DFT results

* monoclinic BNO4 (Cc): r2SCAN+rVV10 net magnetization 0.0 Bohr magnetons per atom
* monoclinic Ba2Zr3S8 (C2/m): r2SCAN+rVV10 net magnetization 0.0 Bohr magnetons per atom
* AlCrO4F (C2/m): r2SCAN+rVV10 calculated density 2.99 g/cm3, E_hull (compound itself excluded from the hull) 28 meV per atom, E_coh 5.31 eV atom⁻¹
* orthorhombic AsTeCl (Pnma): r2SCAN+rVV10 B0 26 GPa
* orthorhombic CoBr2 (cobaltous bromide) (Pna21): DFT-HSE06 calculated electronic band gap 4.1 eV; vs measured: CoBr2 (P-3m1): band gap 3.0 eV (film, 1 layer, scanning tunnelling spectroscopy)
* pyrite-type germanium(IV) oxide: DFT-r2SCAN B0 281 GPa; vs measured: GeO2 (P42/mnm): bulk modulus 247 GPa (powder, diamond-anvil X-ray diffraction)
* FeSi-type RuGe: DFT-r2SCAN average volume per atom 14 Å³ per atom
* tetragonal Fe2MnAl (001) (I4/mmm): DFT-r2SCAN surface energy 2.3 J/m^2
* tetragonal NaLaRu4As4 (P4mm): DFT-r2SCAN net magnetization 0.0 Bohr magnetons per atom
* AgNbO3 (C2/c): DFT-r2SCAN net magnetization 0.0 Bohr magnetons per atom
* MnSiO3 (R-3), (0001) surface: r2SCAN+U surface energy 0.9 J/m^2
* Al4WO8 (P21/c): DFT-HSE06 average volume per atom 9 Å³ per atom